Calculated properties

| Compound | Symmetry | Case | Functional | Remark | Result | observed |
|---|---|---|---|---|---|---|
| Gd2O3 | #12 | on the lattice of In2O3 | PET-OMat-S (machine-learned potential) | without LO-TO splitting | top zone-centre optical mode 683 cm^-1 | unstrained Gd2O3 (Ia-3): highest zone-centre phonon = 569 cm⁻¹ (powder, Raman) |
| HfZr3Se6Te2 | #156 | +0.75% biaxial strain in the (0001) plane | rVV10 | without LO-TO splitting | top zone-centre optical mode 236 cm^-1 | - |
| rhombohedral Ni3C | - | +1% uniaxial strain along [11-20] | DFT-r2SCAN | - | volume per atom 9.6 A^3/atom | - |
| SnBi2Se2Te2 | #160 | +0.8% biaxial strain in the (0001) plane | DFT-HSE06 | doubtful: the k-points may have missed a band edge, or a crossing of bands | calculated energy band gap 0.20 eV | - |
| Li2InAlTe4 | #82 | - | DFT-PBEsol | - | hole effective mass mh* harmonically averaged over directions 0.436 m₀; polycrystalline shear modulus in the Voigt-Reuss-Hill approximation 11.34 GPa; isotropic Young's modulus in the Voigt–Reuss–Hill (VRH) scheme 29.93 GPa; elastic stiffness c11 37.08 GPa; elastic stiffness c12 20.01 GPa; elastic stiffness c13 24.30 GPa | - |
| HfZr3C | #221 | - | DFT-r2SCAN | - | formation energy -0.31 eV per atom | - |
| Hf2ZrS4Te2 | #156 | at 4 GPa | DFT (LDA) | - | calculated energy band gap 0.00 eV | - |
| Ti2RuB2 | P4/mbm | - | DFT-HSE06 | - | calculated energy band gap 0.00 eV | - |